Simulation summary

DFT-PBEsol run on K2CdSiTe4 (space group Fmm2) finished: formation energy = -0.56 eV/atom
DFT-PBEsol run on tetragonal TaMnNi₂ (space group I4/mmm, No. 139) finished: net spin moment = 0.56 μB/atom
DFT-PBEsol run on tetragonal FeIr₂Al₃ (space group P4/mmm, No. 123) finished: lattice constant a = 2.935 Å, unit-cell parameter c = 8.851 Å, density = 11.35 g/cc, average nearest-neighbor distance = 2.521 Å
DFT (r2SCAN) run on monoclinic Zn₄TeSSe₂ (space group Cm, No. 8) finished: V/N = 23.3 Å3/atom
r2SCAN+rVV10 run on 3R-TaS₂ (space group R3m, No. 160), (0001) in-plane biaxial strain of +1%, no out-of-plane cell relaxation finished: calculated band gap E_g = 0.00 eV
hybrid DFT (HSE06) run on hexagonal ScGaO₃ (space group P6₃/mmc, No. 194) finished: calculated minimum direct energy gap = 3.778 eV
SevenNet-l3i5 (machine-learned potential) run on monoclinic ordered Zn₀.₅Cd₀.₅Se₂ (space group P2₁/c, No. 14) (remark: without LO-TO splitting) finished: highest phonon wavenumber at q = 0 (without LO–TO splitting) = 260 cm^-1
PET-MAD-S 1.6 (machine-learned potential) run on monoclinic Mg₄CdHgCu₂Se₈ (space group Pm, No. 6) finished: bulk elastic modulus = 50 GPa
rev-vdW-DF2 run on monoclinic Te₂O₂SeS (space group Pm, No. 6) (remark: doubtful: it relaxed to a cell whose proportions differ from the given one's by over 8%) finished: formation energy = -0.55 eV/atom
DFT-PBEsol run on Hf2CN (space group C2/m), at 1.5 GPa finished: reflectivity at 589 nm = 35.08 %, refractive index n (λ = 589 nm) = 1.236, extinction coefficient κ (λ = 589 nm) = 1.617, refractive index n (λ = 193 nm) = 2.434, extinction coefficient κ (λ = 193 nm) = 2.036
DFT (LDA) run on hexagonal SnSSe (space group P6₃mc, No. 186), (0001) in-plane biaxial strain of +1% finished: calculated band gap E_g = 0.61 eV; vs measured: SnSSe (alloy, P-3m1): band gap = 1.59 eV (nanostructure, diffuse reflectance)
hybrid DFT (HSE06) run on orthorhombic TiVCu (space group Cmmm, No. 65) finished: formation energy = 0.06 eV/atom